ReCr$_{3}$B$_{2}$ (space group Pmc2$_{1}$) by r²SCAN -> ΔE$_{f}$ -0.3 eV/atom
CaCr2O4 (space group Cmcm) by r²SCAN+U -> ΔE$_{f}$ -2.7 eV/atom; vs observed: CaCr2O4 (Pnma): formation enthalpy = -1830 kJ/mol (298 K, thermochemical tables)
CuMgI3 (space group C222) by r²SCAN+rVV10 -> ΔE$_{f}$ -0.7 eV/atom
SiO(SO4) (space group I212121) by HSE -> ΔE$_{f}$ -1.9 eV/atom
FeLi$_{3}$F$_{5}$ (space group I4$_{1}$) by r²SCAN+U -> ΔE$_{f}$ -2.9 eV/atom
Ag$_{2}$Li$_{2}$SiSe$_{4}$ (space group Ccce) by r²SCAN -> ΔE$_{f}$ -0.7 eV/atom
CoNiSe$_{2}$ (space group P$\bar{3}$m1) by r²SCAN -> ΔE$_{f}$ -0.3 eV/atom
CuGdGe (space group P$\bar{6}$m2) by r²SCAN -> ΔE$_{f}$ -0.7 eV/atom
Li2CuTaSe4 (space group Pma2) by r²SCAN+rVV10 -> ΔE$_{f}$ -0.9 eV/atom
CsCuS (space group Cmcm) by GGA-PBE -> ΔE$_{f}$ -0.8 eV/atom
Fe$_{2}$LiAs$_{2}$ (space group P4mm) by r²SCAN -> ΔE$_{f}$ -0.3 eV/atom
umangite (Cu$_{3}$Se$_{2}$) by GGA-PBE -> ΔE$_{f}$ -0.1 eV/atom; vs observed: formation enthalpy = -98.9 kJ/mol, or -0.205 eV/atom (powder, 298.15 K, calorimetry)
Sr$_{2}$LiF$_{4}$ (space group R3m) by r²SCAN -> ΔE$_{f}$ -3.6 eV/atom
BaZn2P2 (space group I4/mmm) by r²SCAN+rVV10 -> ΔE$_{f}$ -0.8 eV/atom
SnPt$_{4}$ (space group Cmmm) by GGA-PBE -> ΔE$_{f}$ -0.3 eV/atom
Be$_{2}$RuReSi$_{2}$ (space group P4mm) by GGA-PBE -> ΔE$_{f}$ -0.4 eV/atom